| formula | symmetry | system | method | remark | electron work function [eV] | experimental value |
|---|---|---|---|---|---|---|
| InTe(110) | #225 | 17.4 Å thick layer | DFT (PBEsol) | - | 4.3 | - |
| CuSnO₂ | #99 | two-dimensional crystal, layer number N = 1 | LDA+U | doubtful | 5.7 | - |
| fcc La | Fm-3m | (001) surface, 15.4 Å film | r2SCAN meta-GGA | - | 2.7 | La (P63/mmc): work function 3.3 eV (thermal work function) |
| ordered PtGe₀.₅Si₀.₅(010) | #26 | 18.3 Å thick layer | AM05 | - | 4.6 | - |
| Zr2CO | R-3m | (10-10) surface, 4.7 Å film | DFT (PBE) | - | 3.8 | - |
| WAl₅(101̄0) | #182 | 4.3 Å thick layer | DFT (PBE) | - | 4.5 | - |
| PtS2 | - | Al substituting for Pt in a sheet, 14.3% Al | DFT (PBE) | - | 6.4 | - |
| CoNi₂Si₆(100) | #71 | 7.6 Å thick layer | DFT (PBEsol) | - | 5.0 | - |
| hcp Al(101̄0) | #194 | 9.9 Å thick layer | DFT (PBE) | - | 4.1 | Al (Fm-3m): work function 4.24 eV (298 K, contact potential difference) |
| Li2AgSn2 | I41/amd | (001) surface, 5.0 Å film | DFT (PBEsol) | - | 3.4 | - |
| C49-TiSi₂(001) | - | 5.3 Å thick layer | DFT-LDA | - | 4.7 | TiSi2 (Fddd): work function 4 eV |
| ZrSi2 | Fddd | (110) surface, 4.4 Å film | DFT (PBE) | - | 3.6 | ZrSi2 (Cmcm): work function 3.95 eV |
| 2H-TaS₂ | #194 | two-dimensional crystal, layer number N = 1 | PBE+D3(BJ) | - | 5.9 | TaS2 (P63/mmc): work function 5.6 eV |
| MoAl₁₂(001) | #204 | 3.8 Å thick layer | DFT-LDA | - | 4.1 | - |
| AgSn₂(110) | #139 | 9.1 Å thick layer | DFT (PBE) | - | 4.2 | - |
| ordered Ta₀.₅Nb₀.₅P(010) | #8 | 5.0 Å thick layer | DFT (PBEsol) | - | 4.6 | - |
| TiRuO₄ | - | thin film exposing the (010) face, ~13 Å thick ({110} of the parent tetragonal lattice) | DFT (PBEsol) | - | 5.6 | - |
| TiNbO₄(100) | #65 | 13.2 Å thick layer | r2SCAN meta-GGA | - | 4.8 | - |
| LaFeSi(100) | #129 | 12.1 Å thick layer | DFT (PBEsol) | doubtful | 3.2 | LaFeSi (P4/nmm): work function 3.2 eV (powder) |
| orthorhombic PtSi | Pnma | (100) surface, 11.3 Å film | RPBE | - | 4.8 | PtSi (Pnma): work function 5.4 eV (300 K) |
| W₆C₅(010) | #12 | 13.7 Å thick layer | DFT (PBE) | - | 4.6 | - |
| YSc₂N₃(101̄0) | #164 | 5.6 Å thick layer | PW91 | doubtful | 3.8 | - |
| HgLiTe(100) | #62 | 11.8 Å thick layer | r2SCAN meta-GGA | doubtful: the cells may differ in a second way, such as a distortion that only some of them made, so their differences needn't come from the stated change | 4.7 | - |
| RhPd₂(0001) | #164 | 13.5 Å thick layer | r2SCAN meta-GGA | - | 5.1 | - |
| CuGaO₂ | #160 | two-dimensional crystal, N = 2 layers | DFT-LDA | doubtful | 5.2 | - |
| W₂MoSi₆(100) | #12 | 3.9 Å thick layer | r2SCAN+SOC | - | 4.8 | - |
| rutile VO2 | P42/mnm | (100) surface, 9.1 Å film | DFT (PBEsol) | - | 5.7 | VO2 (P21/c): work function 4.81 eV |
| MnFeNi₂(100) | #119 | 5.3 Å thick layer | DFT (PBEsol) | - | 4.1 | - |
| CrFeTe₂(010) | #44 | 17.1 Å thick layer | DFT-LDA | - | 4.8 | - |
| PbSn | R-3m | (11-20) surface, 10.2 Å film | DFT (PBE) | - | 3.8 | - |
| Mn₂CdSi(110) | #123 | 5.8 Å thick layer | DFT (PBEsol) | - | 4.4 | - |
| FeB-type TiSi(100) | - | 12.9 Å thick layer | DFT (PBEsol) | - | 3.0 | - |